Computed values

compound, symmetry, case, measured, theory, remark, result
WIr2, Cmcm, -, -, LDA, -, magnetic moment per atom 0.00 Bohr magnetons per atom
ThRuC2, Amm2, -, -, r2SCANh, -, ΔH_f -0.34 eV per atom
boron subarsenide(01-12) surface, R-3m, -, -, "HSE06, with the vacuum from r2SCAN+rVV10", -, HSE06 ionization potential 6.49 eV; depth of the HSE06 conduction band edge below the vacuum level at the most stable surface 3.02 eV
Pb2CdF6, P-3m1, -, -, r2SCAN, -, density 7.45 g/cc; decomposition energy ΔE_d (compound minus competing phases) 19 meV/atom; cohesive energy of the solid 3.85 eV per atom
rubidium pentafluoroantimonate(III), Cmcm, -, -, r2SCAN, -, ΔH_f -2.83 eV per atom
"ZrO2: monoclinic ZrO2 with 2 Cl and 1 F added, and 2 O removed, in charge state +1, structure 95081c", -, -, -, r2SCAN, -, E − E_initial -0.64 eV
scheelite-type hafnium(IV) silicate, I41/a, -, HfSiO4 (I41/amd): volume 10.73 Å³/atom (diffraction), r2SCAN, -, volume per atom 9.7 Å^3/atom
TlAlO2, Pna21, -, -, HSE06, -, calculated E_gap 3.62 eV
ordered AlSb0.5As0.5, I-42d, -, -, r2SCAN+D4, -, density 4.05 g/cc; decomposition energy ΔE_d (compound minus competing phases) 20 meV/atom
Mg2CoNi2Si(001) surface, C2/m, -, -, r2SCAN, -, surface energy 1.85 J/m²
RbNdTe4, P4/nbm, -, -, r2SCAN+rVV10, 4f moments left out, magnetic moment per atom 0.00 Bohr magnetons per atom
CaNiGe(101) surface, Pnma, spin-unpolarized, -, r2SCAN, -, work function φ 2.49 eV
Y2Fe2Br, P-6m2, -, -, PBE, -, volume per atom 22.1 Å^3/atom
BaTh2Si6, P6/mmm, -, -, r2SCAN, -, magnetic moment per atom 0.00 Bohr magnetons per atom
dicesium trisulfide, Cmc21, interstitial H atom, -, "r2SCAN+rVV10, against HSE06's band edges", -, donor ionization energy 2.01 eV; acceptor level of interstitial hydrogen above the valence-band maximum 1.02 eV; depth of the deepest CTL from the closest band edge 1.02 eV
"HfO2: polar orthorhombic HfO2 with 1 C and 3 Si added, and 3 Hf removed, structure ec0b31", -, -, -, PBEsol, -, E − E_initial -0.22 eV
CsLuCdTe3, Cmcm, -, "density 6.106 g/cm³ (orthorhombic, calculated from X-ray cell)", r2SCAN+rVV10, -, density 6.16 g/cc; decomposition energy ΔE_d (compound minus competing phases) -13 meV/atom; cohesive energy of the solid 3.61 eV per atom
strontium pernitride, I4/mmm, -, -, r2SCAN, -, density 4.15 g/cc; decomposition energy ΔE_d (compound minus competing phases) -185 meV/atom; cohesive energy of the solid 4.44 eV per atom; density of states at the Fermi level 0.04 per eV per atom
"Si: the Si(001) surface with 1 B, 2 P and 1 H added, structure 17d547", -, -, -, PBEsol, -, E − E_initial -1.95 eV
Cu2GeI4(001) surface, C2/m, -, -, optB86b-vdW, -, surface energy 0.14 J/m²
Sb(PO4)F2, P4/n, -, -, r2SCAN, -, ΔH_f -2.18 eV per atom
fergusonite lanthanum orthoniobate, -, -, -, "r2SCAN, with faces that PET-OMat relaxed and DFT didn't", -, formation energy of a 5 nm nanoparticle (slabs relaxed with an MLIP only) -3.341 eV per atom
Li3LaP2, P-3m1, face: (0 0 1), -, "a learned potential, on slabs that it relaxed and DFT didn't", -, "area-weighted surface energy of the Wulff shape (MLIP-relaxed slabs, no DFT relaxation) 0.79 J/m²; area fraction of the dominant facet family in the Wulff shape (MLIP-relaxed slabs, no DFT relaxation) 75 %; equilibrium crystal shape (ECS) flatness (slabs relaxed by ML potential, not DFT) 1.19; equilibrium morphology elongation (slabs optimised with an ML potential, not with DFT) 1; sphericity of the equilibrium crystal shape from slabs relaxed with a machine-learning potential rather than DFT 0.86; A({001})/A_total in the Wulff construction (slabs relaxed by MLIP only, not DFT) 21 %"
MgCuSn, F-43m, -, volume 20.09 Å³/atom (diffraction), r2SCAN, -, volume per atom 19.6 Å^3/atom
plumbous iodide, P-3m1, -, "band gap 2.55 eV (2H, series limit of Wannier exciton lines, optical absorption)", HSE06+D3, -, calculated E_gap 2.80 eV
BaIrAl, P4/nmm, -, -, r2SCAN+rVV10, -, ΔH_f -0.57 eV per atom
B2 HfCo(110) surface, -, -, -, "PET-MAD, on a structure that it relaxed and DFT didn't", -, adsorption energy of atomic chlorine with the structure optimized and evaluated by a machine-learning potential -2.35 eV; adsorption energy E_ads of OH (structure optimized and energy computed with a machine-learning interatomic potential) -2.14 eV; adsorption energy difference E_ads(Cl) − E_ads(OH) from MLIP relaxations -0.20 eV
Tl2Cu11Se7, I4/mmm, -, -, r2SCAN, -, ΔH_f -0.15 eV per atom
Tl2CuScCl6, R3, -, -, r2SCAN+rVV10, -, calculated E_gap 2.32 eV
"Rh3Au/Ir(111) at −2% strain, 250 °C", -, -, -, PBE, -, normalized first moment of the d-projected DOS -1.99 eV; lowest energy of exchange with the subsurface layer 0.15 eV; ΔE for CO adsorption -1.72 eV; frequency of the M–CO stretching mode for atop-bound CO 488 cm^-1; ν(C–O) of atop CO 2036 cm^-1
Ba2RuH6, Fm-3m, -, -, HSE06, -, calculated direct band gap 3.43 eV
YPdPb(100) surface, F-43m, another termination, -, r2SCAN+rVV10, -, surface energy 1.25 J/m²